Computed values

Task: estimate the MACE-MPA-0 (machine-learned potential) result for HgZnSeTe (space group R3m) (remark: without LO-TO splitting).
Answer: top optical phonon 160 cm⁻¹

Task: estimate the DFT (PBE) result for Cs2SnI6 double perovskite (remark: without LO-TO splitting).
Answer: top optical phonon 150 cm⁻¹

Task: estimate the DFT-LDA result for orthorhombic P (space group Cmce, orthorhombic).
Answer: density of states within about 0.2 eV of the Fermi level 0.054 states/eV per atom

Q: What does r2SCAN meta-GGA give for trigonal K3ClI2 (space group P-3m1, trigonal)?
A: The hole mass (harmonic mean over directions) is 1.266 m_e.

Task: estimate the r2SCAN meta-GGA result for trigonal InGa3N3Sb (space group P3m1, trigonal) (biaxial ε∥ = -1.6%, (0001) plane).
Answer: calculated band gap 0.00 eV

Q: What does DFT (PBEsol) give for perovskite KMgF3 (under uniaxial strain of +1.5% in the [110] direction)?
A: The energy relative to the unstrained cell is 0.819 meV/atom and the uniaxial stress, positive in tension is 1.700 GPa.

Task: estimate the SCAN result for orthorhombic B3P2As (space group Imm2, orthorhombic).
Answer: calculated band gap 1.40 eV

In experiments on ScGa3 (Pm-3m), the volume is 17.17 Å³/atom (diffraction).
Q: What does CHGNet 0.3.0 (machine-learned potential) give for AuCu3-type ScGa3?
A: The volume is 17.6 Å³ per atom.